{"compound": "cubic Mn₈Fe₃Ni₅ intermetallic", "space_group": "Pm-3m, cubic", "method": "r²SCAN", "largest local moment [μB]": 3.46, "μ_0M [T]": 2.05, "absolute DOS spin polarization at E_F [%]": 99, "energy by which FM order is favored over the best competing order [meV per magnetic atom]": 71.5}
{"compound": "tetragonal lithium chromium nitride (LiCrN₂)", "space_group": "I-42d, tetragonal", "method": "r²SCAN", "volume per atom [Å³ per atom]": 10.9}
{"compound": "Sc2Se3", "space_group": "Fddd", "method": "r²SCAN", "shear modulus μ [GPa]": 35, "Young's modulus [GPa]": 87}
{"compound": "hexagonal strontium rhodium phosphide (SrRhP)", "space_group": "P-6m2, hexagonal", "method": "r2SCAN+rVV10", "formation energy from the elements [eV/atom]": -1.02}
{"compound": "AuInSe2", "space_group": "P-421m", "method": "r2SCAN+rVV10", "volume per atom [Å³ per atom]": 26.8}
{"compound": "Cu2ScSnSe4", "space_group": "Pm", "system": "no spin", "method": "r²SCAN", "shear modulus μ [GPa]": 26, "Young's modulus [GPa]": 69}
{"compound": "RbBaF3", "space_group": "R-3", "method": "r²SCAN", "total magnetic moment per atom [μB/atom]": 0.00}
{"compound": "orthorhombic cesium copper chloride (CsCu₂Cl₃)", "space_group": "Cmcm, orthorhombic", "method": "HSE", "computed smallest direct band-gap energy E_g,dir [eV]": 3.57, "density ρ [g cm⁻³]": 3.59, "signed distance to the hull of all other phases (positive above) [meV/atom]": -28, "experiment": "CsCu2Cl3 (Cmcm): optical gap = 4.33 eV (film, 90 K, optical absorption)"}
{"compound": "monoclinic cesium potassium lutetium oxide (CsKLu₂O₄)", "space_group": "P2/m, monoclinic", "method": "r2SCAN+rVV10", "volume per atom [Å³ per atom]": 16.4}
{"compound": "cubic CaMgNi₄ intermetallic", "space_group": "F-43m, cubic", "method": "r²SCAN", "formation energy from the elements [eV/atom]": -0.14}
{"compound": "monoclinic LaB₃O₆", "space_group": "C2, monoclinic", "method": "r²SCAN", "clamped-ion permittivity ε_∞ computed with the r2SCAN functional": 3.03}
{"compound": "orthorhombic TiW₂SiB₄", "space_group": "Pmmm, orthorhombic", "method": "GGA-PBE", "formation energy from the elements [eV/atom]": -0.51}
{"compound": "tetragonal manganese cobalt silicide (MnCoSi₄)", "space_group": "P4/mmm, tetragonal", "method": "r²SCAN", "shear modulus μ [GPa]": 135, "Young's modulus [GPa]": 327}
{"compound": "orthorhombic GeH₄", "space_group": "Immm, orthorhombic", "method": "r2SCAN+D4", "volume per atom [Å³ per atom]": 10.1}
{"compound": "monoclinic KLiSi₂O₅", "space_group": "P2₁, monoclinic", "method": "r²SCAN", "volume per atom [Å³ per atom]": 13.3, "experiment": "volume = 12.99 Å³/atom (150 K, diffraction)"}
{"compound": "hexagonal Ta₅B₃C", "space_group": "P6₃/mcm, hexagonal", "method": "r²SCAN", "formation energy from the elements [eV/atom]": -0.54}